## CsNaLaRuO6 in F-43m
revTPSS results
near-Fermi-level density of states (DOS, window half-width ≈ 0.2 eV): 0.519 states/eV per atom

## Nb4VRu5 in P4/mmm
r²SCAN results
near-Fermi-level density of states (DOS, window half-width ≈ 0.2 eV): 1.005 states/eV per atom

## Sr₂Co₂O₅ in No. 123
DFT-LDA results
near-Fermi-level density of states (DOS, window half-width ≈ 0.2 eV): 0.879 states/eV per atom
spin polarisation of the electronic states near the Fermi level: -59.83 %
largest atomic spin magnetic moment: 1.432 μB
lab value: SrCoO2.5 (Ima2): ordered moment 3.12 μB (for Co, give or take 0.13, the larger of two, on the octahedral site, at 10 K, by neutron diffraction, on a powder)

## Ti5W4 in I4/mmm
BEEF-vdW results
near-Fermi-level density of states (DOS, window half-width ≈ 0.2 eV): 1.463 states/eV per atom

## ScSbS in No. 129
WC results
near-Fermi-level density of states (DOS, window half-width ≈ 0.2 eV): 0.112 states/eV per atom

## Ti₃SSe₂Te₃ in No. 156
r2SCAN+rVV10 results
near-Fermi-level density of states (DOS, window half-width ≈ 0.2 eV): 0.364 states/eV per atom

## Ta2Ir in I4/mmm, -1% uniaxial strain along [001]
r²SCAN results
near-Fermi-level density of states (DOS, window half-width ≈ 0.2 eV): 0.962 states/eV per atom
mean carrier speed at the Fermi energy: 3.561 10⁵ m/s
strain energy per atom: 1.245 meV/atom
tension-positive uniaxial stress: -2.107 GPa

## CuSi₂ in No. 225
r²SCAN results
near-Fermi-level density of states (DOS, window half-width ≈ 0.2 eV): 0.335 states/eV per atom
mean carrier speed at the Fermi energy: 11.35 10⁵ m/s

## NbSnS₄ in No. 10
HSE06+D3(BJ) results
near-Fermi-level density of states (DOS, window half-width ≈ 0.2 eV): 0.299 states/eV per atom

## MnP-type MoAs, biaxially strained by +1% in the (001) plane
MS1 results
near-Fermi-level density of states (DOS, window half-width ≈ 0.2 eV): 0.533 states/eV per atom

## WRh₇ in No. 225
PBEsol+SOC results
near-Fermi-level density of states (DOS, window half-width ≈ 0.2 eV): 0.947 states/eV per atom

## Tl2Se in P-3m1
r2SCAN+rVV10 results
near-Fermi-level density of states (DOS, window half-width ≈ 0.2 eV): 0.044 states/eV per atom

## Hf2ZrS4Te2 in P3m1
r2SCAN+D3(BJ) results
near-Fermi-level density of states (DOS, window half-width ≈ 0.2 eV): 0.197 states/eV per atom

## Nb₅Mn₄Rh in No. 123
DFT-LDA results
near-Fermi-level density of states (DOS, window half-width ≈ 0.2 eV): 0.717 states/eV per atom

## MgIrSn₂ in No. 63
DFT-LDA results
near-Fermi-level density of states (DOS, window half-width ≈ 0.2 eV): 0.298 states/eV per atom

## Zr5WZn2 in I4/mmm, -1% biaxial strain in the (110) plane
GGA-PBEsol results
near-Fermi-level density of states (DOS, window half-width ≈ 0.2 eV): 1.062 states/eV per atom
strain energy per atom: 1.001 meV/atom
mean biaxial stress (tension positive): -0.834 GPa

## NbSnPtTe₆ in No. 146, biaxially strained by -1% in the (0001) plane
HSE results
near-Fermi-level density of states (DOS, window half-width ≈ 0.2 eV): 0.401 states/eV per atom

## Ru₂IrO₆ in No. 164, biaxially strained by +0.8% in the (0001) plane
r²SCAN results
near-Fermi-level density of states (DOS, window half-width ≈ 0.2 eV): 0.332 states/eV per atom
strain energy per atom: 1.752 meV/atom
mean biaxial stress (tension positive): 3.942 GPa

## TaCoCu₄ in No. 216
MS1 results
near-Fermi-level density of states (DOS, window half-width ≈ 0.2 eV): 0.410 states/eV per atom

## Cu8SnGe in P422
HSE results
near-Fermi-level density of states (DOS, window half-width ≈ 0.2 eV): 0.169 states/eV per atom

## PtAg in No. 166
TPSS results
near-Fermi-level density of states (DOS, window half-width ≈ 0.2 eV): 0.695 states/eV per atom
mean carrier speed at the Fermi energy: 5.249 10⁵ m/s

## HfPd₂CoSi₄ in No. 6
DFT-LDA results
near-Fermi-level density of states (DOS, window half-width ≈ 0.2 eV): 0.369 states/eV per atom

## Au₄AgCuAl₂ in No. 166, sheared by +2.25% between the [112̄0] and [11̄00] axes
r²SCAN results
near-Fermi-level density of states (DOS, window half-width ≈ 0.2 eV): 0.247 states/eV per atom
strain energy per atom: 1.045 meV/atom
τ_shear: 0.953 GPa

## Ti₆CrSb₂ in No. 38
TM results
near-Fermi-level density of states (DOS, window half-width ≈ 0.2 eV): 1.068 states/eV per atom